Computed values

GGA-PBE gives Ag<sub>7</sub>In<sub>3</sub> (space group P3m1) ([0001] axis strained by +1.6%, remaining dimensions unchanged) a density of states within about 0.2 eV of the Fermi level of 0.345 states/eV per atom. GGA-PBEsol predicts that Ag<sub>2</sub>ZnO<sub>4</sub> (space group I4<sub>1</sub>/amd) has an energy of formation of -0.38 eV/atom. GGA-PBEsol gives In<sub>4</sub>AsSb<sub>3</sub> (space group Amm2) a lowest optical phonon at the zone centre (negative if imaginary) of 29.50 cm⁻¹. PET-MAD-S 1.6 (machine-learned potential) predicts that CdSnSeTe (space group P4/mmm) has a bulk modulus of 50 GPa. LAK gives ZrSi<sub>2</sub>O<sub>6</sub> (space group C222) (external pressure of 3 GPa) (remark: doubtful) a hole mass (harmonic mean over directions) of 1.824 m_e. PBE+D3(BJ) predicts that Ti<sub>2</sub>Pt<sub>3</sub>Se<sub>10</sub> (space group P-3m1) (+2.4% biaxial (0001) strain at constant perpendicular cell length) (remark: doubtful) has a density of states within about 0.4 eV of the Fermi level of 0.318 states/eV per atom. PBE+D3(BJ) gives Hf<sub>2</sub>Pt<sub>2</sub>SSe<sub>7</sub> (space group P3m1) (ε<sub>biax</sub> = +0.75% in the (0001) plane) a strain normal to the (0001) plane of -0.621 %. GGA-PBEsol predicts that chalcopyrite CuInSe2 (space group I-42d) (-3% uniaxial strain along [001]) has an energy relative to the unstrained cell of 2.505 meV/atom and a uniaxial stress, positive in tension of -1.056 GPa. GGA-PBE predicts that CaCdAsBr (space group Pmm2) has an elastic Debye temperature of 126.3 K. GGA-PBE predicts that CuGe<sub>3</sub>Te<sub>4</sub> (space group Cmmm) has a longest distance from Ge to its first shell of neighbours of 3.009 Å. SCAN predicts that R-phase BFO (ε<sub>biax</sub> = -2.25% in the (0001) plane) (remark: doubtful) has a mean electron mass of 3.41 m_e. GGA-PBEsol predicts that Mg<sub>2</sub>SSe (space group R-3m) (ε<sub>biax</sub> = -2.4% in the (11-20) plane) has a mean electron mass of 0.32 m_e. GFN1-xTB (tight binding) gives GeSi<sub>2</sub> (space group P3m1) (uniaxially strained by -2% along [0001]) a lowest optical phonon at the zone centre (negative if imaginary) of 60.80 cm⁻¹. rVV10 predicts that BN (space group P63/mmc) (+2.4% biaxial strain in the (0001) plane) has a volume of 9.6 Å³/atom. As measured, unstrained BN (P63/mmc) has a volume of 9.04 Å³/atom (diffraction). PW91 predicts that PbZnS<sub>2</sub> (space group P-6m2) has a density of states within about 0.2 eV of the Fermi level of 0.127 states/eV per atom. DFT-LDA gives Pb<sub>5</sub>Ge<sub>2</sub>Si<sub>5</sub> (space group P3m1) a density of states within about 0.4 eV of the Fermi level of 0.337 states/eV per atom. GGA-PBEsol predicts that Ba<sub>3</sub>Pb<sub>3</sub>Ta<sub>4</sub>S<sub>16</sub> (space group C2/m) has a density of 5.288 g/cm³, a mean distance to the nearest neighbour of 2.419 Å, a lattice constant a of 17.75 Å, a lattice constant b of 6.832 Å, a lattice constant c of 12.37 Å and a β of the conventional cell of 108.0 °. PET-OMat-S (machine-learned potential) gives SrIn<sub>2</sub>Si<sub>2</sub> (space group P4mm) a lowest optical phonon at the zone centre (negative if imaginary) of 59.80 cm⁻¹. PET-OMAD-S (machine-learned potential) predicts that magnesium silicon nitride (space group R3m) has a lowest optical phonon at the zone centre (negative if imaginary) of 186.1 cm⁻¹. GFN1-xTB (tight binding) predicts that WTi<sub>2</sub>SnS<sub>8</sub> (space group C2/m) (uniaxially strained by -1% along [001]) has a calculated band gap of 0.00 eV. GGA-PBEsol predicts that PdSn (space group Pnma) (ε<sub>biax</sub> = +2% in the (100) plane) has a density of states within about 0.2 eV of the Fermi level of 0.261 states/eV per atom and a mean in-plane stress, positive in tension of 1.870 GPa. DFT-LDA predicts that gamma′-Fe<sub>4</sub>C (spins antiparallel between neighbouring (111) planes) has a net moment of 0.00 μB/atom. HSE06@PBE predicts that InAlN2 (space group P3m1) has a calculated smallest direct gap of 1.687 eV. Measurements on Al0.5In0.5N (alloy, wurtzite, P63mc) find an optical gap of 2.56 eV (film, sputtered on sapphire, degenerate n-type 10^20-10^21 cm-3, Burstein-Moss shifted). GGA-PBE gives Ta<sub>3</sub>NbRu<sub>4</sub> (space group I4/mmm) a volume of 16.0 Å³/atom.